Simulation summary

GGA-PBEsol gives sodium ytterbium sulfide (NaYbS2) (No. 166) (+1% [0001] uniaxial strain) a cell volume per atom of 21.4 Å3/atom. In the lab, unstrained NaYbS2 (R-3m) shows a volume of 21.68 Å³/atom (293 K, diffraction). MACE-MPA-0 (machine-learned potential) gives GeBiSbTe4 (No. 119) a cell volume per atom of 32.9 Å3/atom. revPBE predicts that B2 CoAl has a cell volume per atom of 11.8 Å3/atom. GGA-PBEsol predicts that ordered CdS0.5Te0.5 (No. 115) has a cell volume per atom of 29.3 Å3/atom. PET-OMat-S (machine-learned potential) gives DyCeFe2Si2 (P4mm) (+1% biaxial strain in the (001) plane) a cell volume per atom of 18.0 Å3/atom. GGA-PBE gives MgSnSeTe (No. 123) a cell volume per atom of 27.3 Å3/atom. Stillinger-Weber (force field) predicts that Hg2Cd2SeSTe2 (No. 25) (+0.5% equibiaxial strain in (001)) has a cell volume per atom of 30.0 Å3/atom. rigid-ion Morse (force field) gives TiSiO4 (No. 65) (-1.5% equibiaxial strain in (001)) a cell volume per atom of 9.2 Å3/atom. GGA-PBEsol predicts that tin tungsten oxide (SnWO5) (No. 38) (-2% equibiaxial strain in (010)) has a cell volume per atom of 13.6 Å3/atom. GGA-PBEsol gives rock-salt InN (Fm-3m) (at 3 GPa) a cell volume per atom of 12.3 Å3/atom. When InN (P63mc) at ambient pressure is measured, the volume is 15.39 Å³/atom (diffraction). PET-OMat-S (machine-learned potential) gives CdTiN2 (R-3m) (+0.8% biaxial strain in the (0001) plane) a cell volume per atom of 11.7 Å3/atom. r²SCAN gives ordered Si0.5Ge0.3Sn0.2 (No. 160) (-1.2% [0001] uniaxial strain) a cell volume per atom of 23.5 Å3/atom. PET-MAD-S 1.6+D3(BJ) (machine-learned potential) predicts that AlB6N7 (No. 42) (2 GPa) has a cell volume per atom of 8.9 Å3/atom. LDA predicts that ilmenite TiFeO3 (R-3) (-2.4% biaxial strain in the (0001) plane) has a cell volume per atom of 9.6 Å3/atom. When unstrained TiFeO3 (R-3) is measured, the volume is 10.53 Å³/atom (diffraction). r²SCAN predicts that niobium vanadium oxide (NbV3O8) (No. 8) (magnetic ordering: ferromagnetic) has a cell volume per atom of 12.0 Å3/atom. PBE+U predicts that chromium niobium vanadium oxide (Cr3Nb5VO21) (No. 8) has a cell volume per atom of 13.6 Å3/atom. GFN1-xTB (tight binding) gives 2H-SiC (+0.5% [0001] uniaxial strain) a cell volume per atom of 11.4 Å3/atom. Experiment gives unstrained SiC (P63mc) a volume of 10.34 Å³/atom (diffraction). r²SCAN predicts that AgAsSe2 (No. 166) has a cell volume per atom of 21.4 Å3/atom. Measurements on AgAsSe2 (R-3m) find a volume of 22.54 Å³/atom (diffraction). GGA-PBEsol predicts that palladium nickel silicide (PdNiSi2) (No. 31) (-1% [001] uniaxial strain) has a cell volume per atom of 13.2 Å3/atom. GGA-PBE gives Pd2GeBi (No. 8) (7.5 GPa) a cell volume per atom of 18.2 Å3/atom. GGA-PBE gives SrCo2As2 (I4/mmm) a cell volume per atom of 18.6 Å3/atom. MACE-MPA-0 (machine-learned potential) predicts that magnesium tin oxide (MgSn3O4) (No. 99) (3 GPa) has a cell volume per atom of 17.5 Å3/atom. GGA-PBEsol gives the Ni-Fe compound NiFe (No. 166) a cell volume per atom of 10.8 Å3/atom. When NiFe (P4/mmm) is measured, the volume is 11.49 Å³/atom (diffraction). BLYP gives niobium phosphide (NbP) (No. 187) a cell volume per atom of 16.9 Å3/atom. PET-OMAD-S (machine-learned potential) predicts that Cd2BeS2Se (No. 44) has a cell volume per atom of 21.8 Å3/atom. GGA-PBE gives PtNiGeSi (Pmn21) (+0.8% biaxial strain in the (100) plane) a cell volume per atom of 14.8 Å3/atom. SevenNet-l3i5 (machine-learned potential) gives orthorhombic TiNiSi (Pnma) a cell volume per atom of 13.2 Å3/atom. In the lab, it shows a volume of 13.19 Å³/atom (diffraction). GGA-PBEsol gives scandium aluminum nitride (Sc2AlN3) (No. 71) a cell volume per atom of 10.3 Å3/atom. LDA predicts that Na2HCl (No. 166) (+3% equibiaxial strain in (0001)) has a cell volume per atom of 17.9 Å3/atom. GFN1-xTB (tight binding) predicts that AlB5N6 (Amm2) (remark: doubtful: it relaxed to a cell whose proportions differ from the given one's by over 8%) has a cell volume per atom of 10.9 Å3/atom. SevenNet-l3i5 (machine-learned potential) gives ScAl3B2N6 (No. 156) (8 GPa) a cell volume per atom of 9.4 Å3/atom. GGA-PBEsol gives Hf2TiNbN4 (Pmmm) a cell volume per atom of 10.7 Å3/atom.